Formula, Space group, System, Method, Result, lab value
Si3N4, I-42m, -, HSE06 hybrid DFT, calculated direct gap Eg^dir 4.78 eV, "Si3N4 (cubic spinel, Fd-3m): band gap 4.8 eV (powder, soft X-ray absorption and emission spectroscopy)"
HfAsSe, Immm, -, r2SCAN+D4, G 75 GPa; Young's modulus 182 GPa, -
CdPo (cadmium polonide), P6_3mc, -, r2SCAN meta-GGA, G 11 GPa; Young's modulus 29 GPa, -
ScF3 (scandium(III) fluoride), P6/mmm, -, DD-r2SCANH, offset of the lowest direct gap above the band gap computed with DD-r²SCANH 0.37 eV, -
MnZrP2S, C2/m, -, r2SCAN+rVV10, formation energy -1.1 eV atom⁻¹, -
Cr5C2Se, P-1, -, r2SCAN meta-GGA, maximum local magnetic moment 3.11 μB; saturation magnetization 0.00 T; unsigned degree of spin polarisation at EF 0.00 %, -
Nb6CrO4, P4/mmm, "double counting: following, bands: r2scan, kelvin: 600", "r2SCAN+DMFT at 600 K, paramagnetic", DMFT gap in the paramagnetic phase 0.0 eV; largest long-lived local moment along one axis in paramagnetic DMFT 1.32 μB; highest DMFT-calculated instantaneous local moment along the quantization axis 2.41 μB, -
AgInO5As, P2_12_12_1, -, r2SCAN+rVV10, maximum local magnetic moment 0.40 μB; saturation magnetization 0.00 T; FM stabilisation energy against the most favourable competing order -15 meV per magnetic atom, -
ordered AgHg0.5Zn0.5F2, I-42m, -, HSE06 hybrid DFT, calculated band gap Eg 2.5 eV, -
Ti4B2N, P21/m, -, r2SCAN meta-GGA, average volume per atom 11 Å3/atom, -
TiNi (titanium nickelide), Cc, -, r2SCAN meta-GGA, volumetric mass density 6.64 g/cc; formation energy ΔEcp relative to the most competing phases 27 meV per atom; cohesive energy 5.04 eV atom⁻¹; D(EF) 0.69 per eV per atom, TiNi (phase not stated): density 6.5 g/cm³
TiAlGaSc15Fe3Cu15O38N, P3, -, r2SCAN+U, G 48 GPa; Young's modulus 129 GPa, -